First-principles data

With an estimate of Ce³⁺'s light (r2SCAN+U ΔSCF and a learned potential's force constants, scaled to measurement), we obtain for La₉Al₅S₂₁ [#146] an estimated energy of Ce³⁺'s 5d-4f emission of 2.58 eV.
With an estimate of Ce³⁺'s light (PBEsol ΔSCF and a learned potential's force constants, scaled to measurement), we obtain for Gd₃Sc₅O₁₂ [#230] an estimated energy of Ce³⁺'s 5d-4f emission of 2.72 eV.
With an estimate of Ce³⁺'s light (r2SCAN+U ΔSCF and a learned potential's force constants, scaled to measurement), we obtain for Rb₂LiYI₆ [#225] an estimated energy of Ce³⁺'s 5d-4f emission of 3.08 eV.
Calculations on Sr₃Al₃N₅ [#2] with an estimate of Ce³⁺'s light (r2SCAN+U ΔSCF and a learned potential's force constants, scaled to measurement) yield an estimated energy of Ce³⁺'s 5d-4f emission of 1.89 eV.